PBEsol gives monoclinic K$_{2}$SnCl$_{6}$ a cell volume per atom of 28.1 Å3/atom. In the lab, K2SnCl6 (P4/mnc) shows a volume of 27.61 Å³/atom (diffraction). r²SCAN+D3(BJ)-ATM gives InGa$_{3}$P$_{3}$As [Amm2, orthorhombic] a cell volume per atom of 22.0 Å3/atom. r2SCAN gives matlockite (PbFCl) [P4/nmm, tetragonal] a cell volume per atom of 20.4 Å3/atom. When PbFCl (P4/nmm) is measured, the volume is 20.31 Å³/atom (diffraction). PBEsol predicts that L10 PdFe ((110)-layered antiferromagnetic order) has a cell volume per atom of 13.2 Å3/atom. PET-MAD-S 1.6 (machine-learned potential) predicts that ordered Mg$_{0.25}$Zn$_{0.75}$Te [I-42m, tetragonal] (-0.8% uniaxial deformation along [110]) has a cell volume per atom of 29.6 Å3/atom. GFN1-xTB (tight binding) gives Al6P5As [Cm] a cell volume per atom of 21.5 Å3/atom. revPBE gives the lead strontium titanium oxide PbSrTi$_{2}$O$_{6}$ [P4/mmm, tetragonal] a cell volume per atom of 12.6 Å3/atom. PBE gives the calcium copper tin oxide CaCuSnO$_{4}$ [I4mm, tetragonal] a cell volume per atom of 12.1 Å3/atom. LDA gives SiCu$_{3}$ [Pm-3m, cubic] a cell volume per atom of 11.2 Å3/atom. PBE+D3(BJ) gives the gallium sulfide GaS [R-3m, rhombohedral] a cell volume per atom of 21.5 Å3/atom. Measurements on GaS (P63/mmc) find a volume of 21.57 Å³/atom (diffraction). PBE gives the potassium copper molybdenum nitride KCuMoN$_{2}$ [P-4m2, tetragonal] a cell volume per atom of 16.8 Å3/atom. PBE predicts that intermetallic MnFePdNi$_{5}$ [Amm2, orthorhombic] (under biaxial strain of +3% in the (001) plane) has a cell volume per atom of 12.2 Å3/atom.